r2SCAN+rVV10 predicts that KHfSe$_{2}$F in P2$_{1}$/m has a mean atomic volume of 24.5 Å³/atom.
r2SCAN+U gives Fe$_{10}$OF$_{19}$ in P1 a mean atomic volume of 12.1 Å³/atom.
r2SCAN+rVV10 predicts that C6H8MnO4S2 in P21212 has a mean atomic volume of 9.9 Å³/atom. Experimentally, it has a volume of 10.44 Å³/atom (294 K, diffraction).
r²SCAN predicts that Li$_{6}$Ho(BO$_{3}$)$_{3}$ in P2$_{1}$/c has a mean atomic volume of 9.8 Å³/atom. As measured, Li6Ho(BO3)3 (P21/c) has a volume of 9.96 Å³/atom (diffraction).
r2SCAN+U predicts that Sr$_{3}$LaCo$_{2}$Ta$_{2}$O$_{12}$ in Pm has a mean atomic volume of 12.6 Å³/atom.
r²SCAN predicts that Sr3CaCl4F4 in P4mm has a mean atomic volume of 19.1 Å³/atom.
r2SCAN+rVV10 predicts that Hf$_{2}$SiAsTe$_{2}$ in P$\bar{4}$m2 has a mean atomic volume of 22.9 Å³/atom.
r²SCAN gives CaAgAl in P$\bar{6}$2m a mean atomic volume of 22.1 Å³/atom.
r2SCAN+U predicts that Sr$_{2}$La$_{2}$CuMnO$_{8}$ in C2/m has a mean atomic volume of 13.3 Å³/atom.
r2SCAN+rVV10 gives SrFeZnP in P4/nmm a mean atomic volume of 20.4 Å³/atom.
r2SCAN+rVV10 predicts that FrEuBr$_{3}$ in Cmcm has a mean atomic volume of 38.1 Å³/atom.
r2SCAN+rVV10 predicts that Rb2BaCdAs2 in Pmc21 has a mean atomic volume of 31.8 Å³/atom.